Calculated properties

When Na2Nb2O3Te3 [R3m] is calculated with MACE-MPA-0 (machine-learned potential), the V/N is 21.5 A^3/atom.
We ran PBE+U on Sb2Cr2O7 [Fd-3m] and found that its calculated band gap on the k-point mesh, which may exceed the true gap (0 if below 0.1 eV) is 0.00 eV.
We ran r2SCAN on Ga2PAs [Pmn21] (+1% (001) biaxial strain) and found that its V/N is 21.7 A^3/atom.
When fluorite-type CoSi2 [Fm-3m] (-1% biaxial strain in the (001) plane) is calculated with LDA, the V/N is 12.2 A^3/atom. When unstrained CoSi2 (Fm-3m) is measured, the volume is 12.87 Å³/atom (diffraction).
When Ta3NbC4 [C2/m] (+1% (001) biaxial strain) is calculated with r2SCAN, the unit-cell edge length a is 10.59 Å, the cell length b is 3.191 Å, the c lattice constant is 5.449 Å, the volumetric mass density is 12.52 g/cm3, the mean nearest-neighbour distance is 2.229 Å and the shortest Ta–X distance (X in the first shell) is 2.223 Å.
When Cd4Mg2S3Se3 [P-3m1] is calculated with MACE-MPA-0 (machine-learned potential), the second-order elastic constant C44 is 25.96 GPa, the Poisson's ratio (Hill) is 0.308, the isotropic aggregate VP is 4.309 km/s, the speed of sound (shear waves, polycrystal) is 2.271 km/s and the θD from the mean sound velocity is 272.9 K.
We ran HSE06 on ZnSiN2 [P3m1] and found that its calculated E_gap is 1.84 eV.
We ran PBE on a 2D slab of HfSn2Te3S2Se (under an in-plane biaxial strain of +0.5%) and found that its mean nearest-neighbour distance is 2.687 Å, its distance between the outermost atomic planes is 3.547 Å, its shortest Sn–X distance (X in the first shell) is 2.601 Å and its longest Sn–X distance (X = first-shell neighbor) is 3.110 Å.
When Cu2ScGaO4 [P-3m1] (under an applied pressure of 3 GPa) is calculated with MACE-MPA-0 (machine-learned potential) (remark: without LO-TO splitting), the highest optical phonon frequency at Γ is 699 cm-1.
We ran PBE on rhombohedral graphite (C) (initialized in the C2/m phase) (remark: doubtful: it includes the strain energy of another functional's geometry) and found that its ΔE relative to P63/mmc is -0.18 meV/atom.
We ran TPSS on RuIr [P-6m2] (-1.2% (0001) biaxial strain) and found that its density of states N(E) averaged over approximately EF ± 0.2 eV is 0.965 states/eV per atom and its ⟨vF⟩ is 5.199 10⁵ m/s.
We ran PBEsol on Nb2MoN3 [P-6m2] (+1.5% uniaxial strain along [1-100]) and found that its V/N is 10.3 A^3/atom.
We ran PBE on a 2D slab of MoReS4 (under an in-plane biaxial strain of +1.6%) and found that its density of states N(E) averaged over approximately EF ± 0.2 eV is 0.589 states/eV per atom, its E_strain is 4.352 meV/atom and its average in-plane stress (tensile positive) is 1.123 N/m.
We ran GW (G₀W₀@PBE) on MgGeN2 [R3m] and found that its calculated minimum vertical band gap is 1.079 eV. When MgGeN2 (Pna21) is measured, the band gap is 4.28 eV (film, optical transmittance).
When wurtzite InAs [P63mc] is calculated with PW91, the V/N is 29.6 A^3/atom. In the lab, InAs (F-43m) shows a volume of 27.79 Å³/atom (diffraction).
When HfZrO4 [P-4m2] (-0.8% uniaxial strain parallel to [110]) is calculated with PET-OMat-S+D3(BJ) (machine-learned potential), the V/N is 11.1 A^3/atom.